Calculated properties

formula	space group	case	method	remark	result	experiment
rock-salt SnAs	-	-	PBEsol+SOC	-	DOS within ~0.2 eV of E<sub>F</sub> 0.311 states/eV per atom; mean Fermi velocity ⟨v<sub>F</sub>⟩ 14.98 10⁵ m/s	-
trigonal Al<sub>3</sub>P<sub>2</sub>As	P3m1, #156	-	r2SCAN meta-GGA	-	orientationally averaged effective hole mass (harmonic average) 0.334 m0	-
tetragonal LaAlGe	I4<sub>1</sub>md, #109	1.5 GPa	r2SCAN meta-GGA	doubtful	DOS within ~0.2 eV of E<sub>F</sub> 0.171 states/eV per atom	-
B2 YMg	Pm-3m	-	DFT (PBEsol)	-	mean atomic volume 27 Å3/atom	volume = 27.65 Å³/atom (diffraction)